Simulation summary

formula & symmetry & case & method & remark & mean atomic volume [Å³/atom] & experiment \\
\hline
In7P2As5 & R3m & - & DFT (PBE) & - & 28.7 & - \\
CsCl-type CoAl & - & under 6 GPa & r2SCAN meta-GGA & - & 11.0 & - \\
MnCoC$_2$O$_6$ & #148 & -0.75% biaxial strain parallel to (0001) & PET-OMat-S (machine-learned potential) & - & 10.1 & - \\
Ga$_7$P$_5$As$_2$ & #160 & +3% biaxial strain parallel to (10$\bar{1}$0) & GFN1-xTB (tight binding) & - & 23.8 & - \\
Sc$_2$AlGaN$_4$ & #156 & ε_[1$\bar{1}$00] = -2.4%, uniaxial & PET-OMat-S (machine-learned potential) & - & 12.8 & - \\
Ti$_2$Pt$_2$GeSi & #160 & -0.8% biaxial strain parallel to (0001) & DFT (PBE) & - & 17.3 & - \\
Ca3LaTa3O12 & R3m & - & DFT (PBEsol) & - & 12.6 & - \\
NbTi3O8 & P2/m & +1% biaxial strain in the (010) plane & DFT (PBE) & - & 11.2 & - \\
Ba2TiNbO6 & P4/mmm & at 5 GPa & AM05 & - & 12.8 & - \\
Ga$_2$Se$_2$Te & #166 & - & rev-vdW-DF2 & - & 23.8 & Ga2Se2Te (I41md): volume 28.26 Å³/atom (diffraction) \\
Sb$_2$Se$_2$Te & #160 & +3% biaxial strain parallel to (0001) & PBE+D3(BJ) & - & 28.6 & unstrained Sb2Se2Te (R3m): volume 28.79 Å³/atom (diffraction) \\
Sr$_2$ZrSnO$_6$ & #123 & - & rigid-ion Morse (force field) & - & 14.0 & - \\
Al3NSb2 & P3m1 & -1.2% biaxial strain in the (0001) plane & DFT (PBE) & - & 22.6 & - \\
Cr2VAs2I2 & C2/m & - & MACE-MPA-0 (machine-learned potential) & - & 24.3 & - \\
Sr$_2$RhO$_2$S$_2$ & #44 & +3% biaxial strain parallel to (001) & MACE-MPA-0 (machine-learned potential) & doubtful: it relaxed to a cell whose proportions differ from the given one's by over 8% & 20.0 & - \\
Sr$_2$ZnN$_2$ & #139 & - & optB88-vdW & - & 19.1 & volume 19.24 Å³/atom (diffraction) \\
SnO2 & Pbca & - & rigid-ion Morse (force field) & - & 12.4 & SnO2 (P42/mnm): volume 11.91 Å³/atom (diffraction) \\
Ta2O5 & Pmmn & +1% biaxial strain in the (100) plane & PET-OMat-S (machine-learned potential) & - & 14.3 & unstrained Ta2O5 (Pmmm): volume 12.73 Å³/atom (diffraction) \\
Ta$_3$Mo & #10 & - & EAM (force field) & - & 17.3 & - \\
Nb & #229 & - & r2SCAN meta-GGA & - & 18.0 & volume 17.98 Å³/atom (diffraction) \\
BaSr$_2$Ru$_3$O$_9$ & #123 & -1% biaxial strain parallel to (100) & DFT (PBEsol) & - & 12.1 & - \\
Cs$_3$ZnCl$_5$ & #140 & ε_[110] = -1.5%, uniaxial & DFT (PBEsol) & - & 33.0 & unstrained Cs3ZnCl5 (I4/mcm): volume 34.39 Å³/atom (292 K, diffraction) \\
calcite-type CdCO$_3$ & - & +3% biaxial strain parallel to (0001) & RPBE & - & 12.8 & unstrained CdCO3 (R-3c): volume 11.39 Å³/atom (diffraction) \\
Pt$_2$PdNiSi$_4$ & #6 & +1.5% biaxial strain parallel to (001) & DFT (PBEsol) & - & 14.3 & - \\
CoNi$_3$Si$_8$ & #65 & - & DFT (PBEsol) & - & 12.9 & - \\
Li2FeTe2 & P-4m2 & no spin & revPBE & - & 24.6 & - \\
NaBiTi$_2$O$_6$ & #35 & under 4 GPa & DFT-LDA & - & 11.3 & - \\
La$_2$MnSnO$_6$ & #225 & under 10 GPa & DFT (PBE) & - & 12.6 & - \\
GeSi$_3$O$_8$ & #5 & +1.6% biaxial strain parallel to (001) & MACE-MPA-0 (machine-learned potential) & - & 16.2 & - \\
HfO2 & P42/nmc & - & PET-OMAD-S+D3(BJ) (machine-learned potential) & - & 10.7 & HfO2 (P21/c): volume 11.53 Å³/atom (diffraction) \\
TiWAg2S4 & #156 & at 1 GPa & MACE-MPA-0 (machine-learned potential) & - & 18.3 & - \\
HfTiGe$_2$ & #65 & ε_[010] = +1.5%, uniaxial & DFT (PBE) & - & 17.8 & - \\